Calculated properties

MS0 run on Au2Mg3 in R-3m, rhombohedral finished: formation enthalpy = -0.33 eV atom⁻¹
DFT-LDA run on Ag2SiS3 in P21/c, monoclinic (remark: doubtful: it includes the strain energy of another functional's geometry) finished: formation enthalpy = -0.43 eV atom⁻¹
PET-OMAD-S (machine-learned potential) run on ScAuZnAl in F-43m, cubic finished: cell volume per atom = 16.5 Å³ per atom
r2SCAN meta-GGA run on ScRhCuZn in F-43m, cubic finished: crystallographic density Dx = 7.802 g/cm^3, ⟨dNN⟩ = 2.675 Å, a = 6.177 Å, mean distance between the zinc site and the 8 closest atoms = 2.675 Å
PET-OMat-S (machine-learned potential) run on GdIr2Ga2 in I4/mmm, tetragonal, uniaxially strained by +1% along [001] finished: cell volume per atom = 18.4 Å³ per atom
PET-MAD-S 1.6 (machine-learned potential) run on Ta2O5 in Pmmn, +2% uniaxial strain along [001], other dimensions held finished: strain energy = 5.762 meV atom⁻¹, uniaxial stress (+ tensile, − compressive) = 6.166 GPa
HSE06 hybrid DFT run on CdCrF6 in R-3, rhombohedral finished: cell volume per atom = 14.7 Å³ per atom; vs experiment: volume = 13.42 Å³/atom (diffraction)
r2SCAN meta-GGA run on B2 RuAl, +1% biaxial (110) strain at constant perpendicular cell length finished: electrical resistivity at 300 K = 7.3 μΩ-cm; vs experiment: unstrained RuAl (Pm-3m): resistivity = 14.3 μΩ cm (polycrystal, 300 K, van der Pauw)
DFT (PBEsol) run on TiCu2Ga in F-43m finished: DOS within ~0.2 eV of EF = 0.510 states/eV per atom, Fermi velocity averaged over the Fermi surface = 3.807 10⁵ m/s, GH = 44.69 GPa, Young's modulus (Voigt–Reuss–Hill average) = 121.5 GPa, isotropically averaged Drude plasma energy = 4.337 eV, orientation-averaged ρλ product = 11.35 10⁻¹⁶ Ω m²
SevenNet-l3i5 (machine-learned potential) run on W2RuIr in I4/mmm, tetragonal finished: bulk modulus = 320 GPa
r2SCAN+rVV10 run on Pb3SnS4 in Amm2, orthorhombic, +1.6% biaxial (001) strain at constant perpendicular cell length finished: strain energy = 5.436 meV atom⁻¹, average in-plane stress (tensile positive) = 2.066 GPa
r2SCAN meta-GGA run on MgZnSn2As4 in I-4, tetragonal, (100) in-plane biaxial strain of -1% finished: lowest zone-center optical phonon frequency (negative if imaginary) = 63.93 cm-1
r2SCAN+rVV10 run on RhCu in I41/amd, tetragonal finished: DOS within ~0.2 eV of EF = 1.240 states/eV per atom, Fermi velocity averaged over the Fermi surface = 2.318 10⁵ m/s
DFT-LDA run on CrAg3Se4 in P-43m, cubic (remark: doubtful) finished: cell volume per atom = 26.8 Å³ per atom
DFT (PBEsol) run on YIn2ScN4 in Pm, monoclinic finished: formation enthalpy = -0.82 eV atom⁻¹
DFT (PBEsol) run on MgGa2SiN4 in I-42m, tetragonal, under an applied pressure of 3 GPa (remark: without LO-TO splitting) finished: highest-frequency Γ mode without LO–TO splitting = 807 cm-1
SevenNet-0 (machine-learned potential) run on ZrNH in F-43m, cubic (remark: without LO-TO splitting) finished: highest-frequency Γ mode without LO–TO splitting = 955 cm-1
PBEsol+D3(BJ) run on K2Ba2GaBO6 in Cm, monoclinic finished: electron effective mass m* = 0.54 m_0
r2SCANh run on In6PSb5 in C222, orthorhombic, under an applied pressure of 2 GPa finished: theoretical Eg^dir = 0.742 eV
r2SCAN+D3(BJ) run on Ba2V2Se2OF2 in I4/mmm, tetragonal, uniaxially strained by +0.75% along [100] (remark: not the ground state) finished: maximum site-projected spin moment = 2.359 μB, strain energy = 0.419 meV atom⁻¹, uniaxial stress (+ tensile, − compressive) = 0.939 GPa
PBEsol+DMFT run on NbWB2 in Pmc21, orthorhombic finished: max. long-lived d moment (PM state) = 0.027 μB, instantaneous d-shell moment (maximum over sites) = 1.674 μB, QP mass enhancement = 1.030
DFT (PBEsol) run on InSb2Se in P-1, triclinic finished: cell volume per atom = 31.3 Å³ per atom
OFR2 run on Hf2GaN in R3m, at 5 GPa finished: DOS within ~0.2 eV of EF = 0.327 states/eV per atom, Fermi velocity averaged over the Fermi surface = 5.367 10⁵ m/s
r2SCAN meta-GGA run on Cu6SnWSe7S in R3m, rhombohedral finished: cell volume per atom = 22.0 Å³ per atom
HSEsol run on Li2Cu2SeTe in P-6m2, hexagonal finished: theoretical band gap = 0.85 eV
r2SCAN meta-GGA run on SiZrCN in R3m, rhombohedral, at the lattice parameters of AlZrCN finished: DOS within ~0.2 eV of EF = 0.324 states/eV per atom, Fermi velocity averaged over the Fermi surface = 5.280 10⁵ m/s
DFT (PBEsol) run on AgCu2PS4 in Pmn21, -1.6% biaxial strain in the (001) plane finished: cell volume per atom = 17.6 Å³ per atom
DFT (PBEsol) run on Sc2PdRh in P4/mmm finished: lowest zone-center optical phonon frequency (negative if imaginary) = 100.5 cm-1, phonon-limited basal-plane resistivity at 300 K = 11.41 μΩ-cm, phonon-induced electrical resistivity in the c direction at 300 K = 6.501 μΩ-cm, λe-ph = 0.217, electronic MFP λe (T = 300 K) = 12.50 nm
DFT (PBEsol) run on HgBe3S3Se in R3m, rhombohedral (remark: doubtful) finished: total (electronic + ionic) dielectric constant = 10.6
MACE-MPA-0 (machine-learned potential) run on Si6GeC5 in P31m, trigonal, shear strain of +1.5% between the [1-100] and [0001] directions finished: strain energy = 0.683 meV atom⁻¹, τ = 1.192 GPa
PET-MAD-S 1.6 (machine-learned potential) run on CsNbCl6 in R-3, rhombohedral finished: bulk modulus = 11 GPa
DFT (PBEsol) run on BaSiF6 in R-3m, rhombohedral, uniaxially strained by +2% along [0001] finished: strain energy = 1.706 meV atom⁻¹, uniaxial stress (+ tensile, − compressive) = 2.018 GPa